NaCaMnO<sub>4</sub> (Cmcm)
functional: r2SCAN+U
shear modulus: 35 GPa
Young's modulus: 92 GPa

Y<sub>3</sub>Ni<sub>4</sub>Ga<sub>4</sub> (Immm)
functional: r2SCAN
shear modulus: 37 GPa
Young's modulus: 98 GPa

Zr6P2N (C2/m)
functional: r2SCAN
shear modulus: 80 GPa
Young's modulus: 204 GPa

Ga3BN4 (Pmn21)
functional: r2SCAN
shear modulus: 149 GPa
Young's modulus: 368 GPa

CuHg<sub>2</sub>GaS<sub>4</sub> (I-4)
functional: r2SCAN
shear modulus: 24 GPa
Young's modulus: 65 GPa

Hf2InC MAX phase (P63/mmc)
functional: r2SCAN+rVV10
shear modulus: 105 GPa
Young's modulus: 252 GPa

La2SiP (Cmcm)
functional: LDA
shear modulus: 40 GPa
Young's modulus: 102 GPa

Li2Si2O5 (Ccc2)
functional: r2SCAN
shear modulus: 53 GPa
Young's modulus: 130 GPa
expt.: Young's modulus = 122 GPa (polycrystal, 295 K, ultrasonic resonance); Li2Si2O5 (amorphous): shear modulus = 30 GPa

Y<sub>4</sub>GeN<sub>3</sub> (P6<sub>3</sub>/mmc)
functional: r2SCAN
shear modulus: 91 GPa
Young's modulus: 222 GPa

MgAl2SiN4 (I-42m)
functional: r2SCAN+rVV10
shear modulus: 120 GPa
Young's modulus: 300 GPa

Sr<sub>4</sub>Fe<sub>4</sub>O<sub>11</sub> (Cmmm)
functional: r2SCAN
shear modulus: 80 GPa
Young's modulus: 204 GPa

rhodochrosite (MnCO3) (R-3c)
functional: r2SCAN+U
shear modulus: 47 GPa
Young's modulus: 124 GPa

TaNb<sub>3</sub>Ga<sub>2</sub>C<sub>2</sub> (P3m1)
functional: r2SCAN
shear modulus: 115 GPa
Young's modulus: 288 GPa

Sc<sub>5</sub>Hf<sub>3</sub>N<sub>8</sub> (R-3m)
functional: r2SCAN
shear modulus: 184 GPa
Young's modulus: 439 GPa

CaTi2N3 (P-3m1)
functional: r2SCAN
shear modulus: 166 GPa
Young's modulus: 398 GPa

CrSI (Pmmn)
functional: r2SCAN+rVV10
shear modulus: 23 GPa
Young's modulus: 55 GPa

Mg<sub>3</sub>Ni<sub>2</sub>Ge (Fd-3m)
functional: r2SCAN
shear modulus: 61 GPa
Young's modulus: 150 GPa

brannerite-type MgV<sub>2</sub>O<sub>6</sub> (C2/m)
functional: r2SCAN+U
shear modulus: 40 GPa
Young's modulus: 98 GPa

Ti<sub>3</sub>ZnN (Cmcm)
functional: r2SCAN+rVV10
shear modulus: 109 GPa
Young's modulus: 268 GPa

Y<sub>2</sub>S<sub>3</sub> (R-3c)
functional: r2SCAN
shear modulus: 29 GPa
Young's modulus: 76 GPa

LuBeGe (P-6m2)
functional: r2SCAN+rVV10
shear modulus: 92 GPa
Young's modulus: 212 GPa

Ca2GaGe (Amm2)
functional: r2SCAN
shear modulus: 38 GPa
Young's modulus: 90 GPa

ScRh<sub>6</sub>Ge<sub>4</sub> (P-6m2)
functional: r2SCAN
shear modulus: 75 GPa
Young's modulus: 201 GPa

Ba2SmInSe5 (Cmc21)
functional: r2SCAN+rVV10
shear modulus: 23 GPa
Young's modulus: 57 GPa

Mg<sub>3</sub>CdS<sub>4</sub> (P-43m)
functional: r2SCAN+rVV10
shear modulus: 19 GPa
Young's modulus: 52 GPa

Sc<sub>7</sub>Cu<sub>2</sub>Te<sub>2</sub> (Imm2)
functional: r2SCAN
shear modulus: 40 GPa
Young's modulus: 101 GPa

LiSc<sub>3</sub>Ru<sub>2</sub> (P4/mmm)
functional: r2SCAN
shear modulus: 36 GPa
Young's modulus: 90 GPa

TiAl<sub>3</sub> (I4/mmm)
functional: r2SCAN
shear modulus: 97 GPa
Young's modulus: 227 GPa
expt.: TiAl3 (tI8, I4/mmm): shear modulus = 93 GPa (polycrystal, average of single-crystal constants), Young's modulus = 215.7 GPa (polycrystal, average of single-crystal constants)

In<sub>2</sub>BiAs (P-4m2)
functional: r2SCAN+rVV10
shear modulus: 21 GPa
Young's modulus: 54 GPa

Ba<sub>4</sub>SrBi<sub>3</sub>O<sub>12</sub> (Im-3m)
functional: r2SCAN
shear modulus: 60 GPa
Young's modulus: 152 GPa

Ti<sub>2</sub>TaC<sub>3</sub> (P-3m1)
functional: r2SCAN
shear modulus: 218 GPa
Young's modulus: 521 GPa

HoCu2In (Fm-3m)
functional: PBEsol
shear modulus: 46 GPa
Young's modulus: 120 GPa